Benchmark for PrRu3B2 (P6/mmm)

### Volume
| source | value | notes |
|---|---|---|
| GGA-PBE | 13.69 Å³/atom | calculated |
| r²SCAN | 13.5 Å³/atom | calculated |
| SevenNet-0 (machine-learned potential) | 13.74 Å³/atom | calculated |
| GGA-PBEsol | 12.78 Å³/atom | calculated |
| measured | 13.32 Å³/atom | diffraction |
| measured | 13.38 Å³/atom | diffraction |

### Lattice constant a
| source | value | notes |
|---|---|---|
| GGA-PBEsol | 5.477 Å | calculated |
| measured | 5.532 Å | diffraction |

### Lattice constant c
| source | value | notes |
|---|---|---|
| GGA-PBEsol | 2.952 Å | calculated |
| measured | 3.006 Å | hexagonal CeCo3B2 type |